First-principles data

Q: What does HISS give for C6H21GaN3P (space group Cc)?
A: The calculated energy gap is 6.50 eV.

Q: What does DD-PBE0 give for chalcopyrite MgSiP2 (space group I-42d) (-0.5% uniaxial strain along [100])?
A: The calculated energy gap is 1.94 eV.
In the lab, unstrained MgSiP2 (chalcopyrite, I-42d) shows a band gap of 2.34 eV (UV-vis-NIR transmittance).